DFT results

As measured, Al2O3 (phase not stated) has a mean surface energy of 0.905 J/m² (polycrystal). Within WC, the (100) surface of theta-Al2O3 (C2/m) (11.5 Å film) (remark: doubtful: it includes the strain energy of another functional's geometry) is found to have a surface energy of 0.98 J/m². Within EAM (force field), CsCl-type TaW is found to have a volume of 16.8 Å³ per atom. Within PBE, P-site Ge (GeP) in wurtzite BP (1 in 18) (remark: doubtful: it includes the strain energy of another functional's geometry) is found to have a substitution energy of 2.08 eV. intermetallic ScHfCu₂ (P4/mmm) was studied in PBEsol, where its lattice constant a equals 3.194 Å, its lattice constant c equals 6.461 Å, its density equals 8.829 g/cm³, its mean distance to the nearest neighbour equals 2.763 Å and its shortest distance between two atoms equals 2.748 Å. A sheet of ZrTe2 (P-3m1) (2 layers) was studied in PBE+D3(BJ), where its cleavage energy equals 0.59 J/m². Within PBE+D3(BJ), a nanosheet of SbNbS₄ (P2/m) (2 layers) is found to have a cleavage energy of 0.42 J/m². As measured, GeBi2Te4 (R-3m) has a band gap of 0.23 eV. GeBi2Te4 (R-3m) was studied in SCAN, where its calculated smallest direct gap equals 0.511 eV. In experiments on bulk LiNbO3 (R3c), the smallest direct gap is 4.12 eV (optical absorption). The (11-20) surface of ferroelectric LiNbO3 (R3c) (5.1 Å film) was studied in HSE06@PBE, where its calculated smallest direct gap equals 5.498 eV. Within PBE+D3(BJ), ordered W₀.₅Mo₀.₅STe (P3m1) is found to have a calculated gap between filled and empty levels of 0.117 eV. Within LDA, the (001) surface of ZrNi4As2 (P42/mnm) (5.6 Å film) is found to have a calculated band gap of 0.00 eV. Within LDA, a (100)-oriented surface of ramsdellite MnO₂ (Pnma) (4.5 Å film) (remark: not the ground state) is found to have a surface energy of 1.23 J/m². Within r2SCAN+rVV10, Ge₂SiP₃ (Cm) is found to have a hole mass (harmonic mean over directions) of 0.263 m_e. Within r2SCAN, the neutral Cu vacancy (VCu) in BiCuSeO (P4/nmm) (32-atom cell, from the pure elements) is found to have a formation energy of 0.18 eV. ordered LiTa₀.₅Nb₀.₅S₃ (R3) was studied in optB88-vdW, where its volume equals 19.4 Å³ per atom. A sheet of orthorhombic SiP (Cmc21) (2 layers) was studied in PBE+D3(BJ), where its ionization energy equals 5.45 eV. Within PBEsol, Te substituting for Sb in Al4P2AsSb (R3m) (1 in 4) (remark: doubtful: it includes the strain energy of another functional's geometry) is found to have a substitution energy of -0.03 eV. Within PBE, a (11-20)-oriented surface of Ga₂GeTe (R3m) (8.3 Å film) (remark: doubtful: it includes the strain energy of another functional's geometry) is found to have a surface energy of 0.40 J/m². In the lab, GaTe0.5Se0.5 (alloy, monoclinic, C2/m) shows a band gap of 1.8 eV (nanostructure, photoluminescence). A neutral Te-on-Se antisite in Ga2TeSe (P-6m2) (32-atom cell) was studied in HSE06, where its calculated widest gap near the Fermi level equals 0.934 eV and its calculated gap between filled and empty levels equals 0.934 eV. Si-site Zn (ZnSi) (next to 3 Ni and 6 Pd) in Pd₃Ni₃GeSi₂ (P3) (1 in 6) was studied in PET-MAD-S 1.6 (machine-learned potential), where its substitution energy equals 0.71 eV. Within HSE06@PBE, a nanosheet of ordered In₀.₅Ga₀.₅S₀.₅Se₀.₅ (P6₃mc) (2 layers) (remark: doubtful) is found to have an electron affinity of 3.68 eV. ordered W₀.₅Mo₀.₅TeSe (Pm) was studied in revTPSS, where its hole mass (harmonic mean over directions) equals 1.403 m_e. Within PBEsol, Te-site Br (BrTe) (site 1 of 2) in ordered ZnSe₀.₅Te₀.₅ (P2) (1 in 6) is found to have a lattice constant a of 7.092 Å, a lattice constant b of 4.040 Å, a lattice constant c of 9.434 Å, a mean distance from the doped site to its 4 nearest neighbours of 2.889 Å and a change in volume per atom of -0.400 %. Within PBE+D3, a (010)-oriented surface of ordered Cd₀.₆Zn₀.₄Se₀.₈Te₀.₂ (Cm) (6.5 Å film) (remark: doubtful: it includes the strain energy of another functional's geometry) is found to have a surface energy of 0.53 J/m². La-site Zr (ZrLa) in intermetallic LaYAl₄ (F-43m) (1 in 4) was studied in LDA (remark: doubtful: it includes the strain energy of another functional's geometry), where its substitution energy equals 0.10 eV.